Computed values

Compound  Symmetry  System  observed  Theory  Remark  Result
BiGaIn2Li4  R-3m, rhombohedral  -  -  MACE-MPA-0 (machine-learned potential)  without LO-TO splitting  top optical phonon 310 cm-1
ZnMgO2  Cm, monoclinic  ε_biax = +0.75% in the (001) plane  ZnMgO2 (alloy, P63mc): band gap 4.5 eV (film)  HSE06@PBE  -  computed smallest direct gap 3.675 eV
Mg4CaBaAs4  P2/m, monoclinic  -  -  LAK  -  volume 25.7 Å³/atom
Al3Hf3C5  P6_3/mmc, hexagonal  -  -  PBEsol  -  volume 11.7 Å³/atom
MoTa2VO8  Cm  +1% biaxial strain in the (001) plane, other dimensions held  -  PET-OMat-S (machine-learned potential)  -  energy relative to the unstrained cell 3.096 meV/atom; mean in-plane stress, positive in tension 3.482 GPa
Mn4InAlC2  P-6m2  on the lattice of Ti4InAlC2  -  r2SCAN  -  net moment 1.37 μB/atom
Ag3LiSn2H4  C2, monoclinic  -  -  PBEsol  -  volume 14.1 Å³/atom
A15 AlNb3  -  ε_biax = -2% in the (001) plane  -  CHGNet 0.3.0 (machine-learned potential)  -  energy relative to the unstrained cell 13.58 meV/atom; mean in-plane stress, positive in tension -6.256 GPa